DFT results

r2SCAN predicts that hexagonal BaAl2O4 (space group P63) has a shear modulus μ of 42 GPa and a Young's modulus of elasticity of 109 GPa.
r2SCAN gives Co7Zn (space group P-6m2) a shear modulus μ of 86 GPa and a Young's modulus of elasticity of 227 GPa.
In the lab, SrLa2Al2O7 (I4/mmm) shows a shear modulus of 100 GPa. r2SCAN+rVV10 gives Ruddlesden-Popper SrLa2Al2O7 a shear modulus μ of 100 GPa and a Young's modulus of elasticity of 252 GPa.
r2SCAN predicts that FeGa4Al (space group I4/mcm) has a shear modulus μ of 51 GPa and a Young's modulus of elasticity of 129 GPa.
r2SCAN predicts that Ni9Si2Sb (space group P4/mmm) has a shear modulus μ of 102 GPa and a Young's modulus of elasticity of 265 GPa.
r2SCAN gives Sc2CoGe2 (space group C2/m) a shear modulus μ of 69 GPa and a Young's modulus of elasticity of 171 GPa.
r2SCAN predicts that FeZn (space group P4/mmm) has a shear modulus μ of 55 GPa and a Young's modulus of elasticity of 147 GPa.
r2SCAN predicts that TiGeO4 (space group Cmmm) has a shear modulus μ of 134 GPa and a Young's modulus of elasticity of 338 GPa.
In the lab, Rh (Fm-3m) shows a shear modulus of 154.2 GPa (single crystal, Voigt average of elastic constants measured at room temperature) and a Young's modulus of 372 GPa (298 K). r2SCAN predicts that fcc Rh has a shear modulus μ of 162 GPa and a Young's modulus of elasticity of 409 GPa.
r2SCAN+rVV10 gives ordered InSb0.75P0.25 (space group P-43m) a shear modulus μ of 24 GPa and a Young's modulus of elasticity of 62 GPa.
r2SCAN gives cubic perovskite SrCrO3 (space group Pm-3m) a shear modulus μ of 114 GPa and a Young's modulus of elasticity of 286 GPa.
r2SCAN predicts that LiAg2Cl3 (space group Cmc21) has a shear modulus μ of 2 GPa and a Young's modulus of elasticity of 7 GPa.